Calculated properties

The (0 0 1) surface of disilver sulfide (Ag$_{2}$S) (P2$_{1}$2$_{1}$2$_{1}$) (10.6 Å film) was studied in r2SCAN+D4, where its calculated E$_{g}$^dir equals 0.506 eV. As measured, bulk Ag2S (P21/c) has a band gap of 1.0 eV (diffuse reflectance spectroscopy).
Within HSE03, the (1 0 0) surface of SrCu$_{2}$SiS$_{4}$ (I$\bar{4}$2m) (9.2 Å film) is found to have a calculated E$_{g}$^dir of 2.312 eV. Experimentally, bulk SrCu2SiS4 (P31) has a smallest direct gap of 3.4 eV (powder, diffuse reflectance).
The (0 1 0) surface of In$_{2}$GaAlS$_{6}$ (indium gallium aluminum sulfide) (C2/c) (7.8 Å film) was studied in r2SCAN+rVV10, where its calculated E$_{g}$^dir equals 1.396 eV.
A (100) film of KAuBr3 (about 11 Å thick (on the ordered crystal's own axes), with Cl for the outermost Br) was studied in HSE06, where its calculated E$_{g}$^dir equals 0.842 eV.
B$_{2}$NP (Pmn2$_{1}$) was studied in HSE06, where its calculated E$_{g}$^dir equals 1.512 eV and its harmonic average of the effective mass of holes over crystal directions equals 0.348 m_0.
Within HSE06, Pb3SSeTe (P2_1/m) is found to have a calculated E$_{g}$^dir of 1.476 eV.
MgCd3S3Se (Cm) was studied in HSE06, where its calculated E$_{g}$^dir equals 2.211 eV.
The (11$\bar{2}$0) surface of InAl$_{3}$N$_{2}$P$_{2}$ (P3m1) (7.0 Å film) was studied in HSEsol, where its calculated E$_{g}$^dir equals 1.625 eV.
AgCdInS$_{3}$ (silver cadmium indium sulfide) (Cm) was studied in HISS, where its calculated E$_{g}$^dir equals 1.730 eV.
The (001) surface of TlCl (Fm-3m) (19.0 Å film) was studied in GW (G0W0 from r2SCAN), where its calculated E$_{g}$^dir equals 4.705 eV. As measured, bulk TlCl (CsCl structure, Pm-3m) has a smallest direct gap of 3.41 eV (4.2 K, X6+ to X6-).
The (0 0 1) surface of PbTe$_{2}$ (lead telluride) (Pa$\bar{3}$) (7.6 Å film) was studied in r²SCAN, where its calculated E$_{g}$^dir equals 1.117 eV.
The (11$\bar{2}$0) surface of MgCdS$_{2}$ (magnesium cadmium sulfide) (R3m) (4.1 Å film) was studied in HISS, where its calculated E$_{g}$^dir equals 4.147 eV.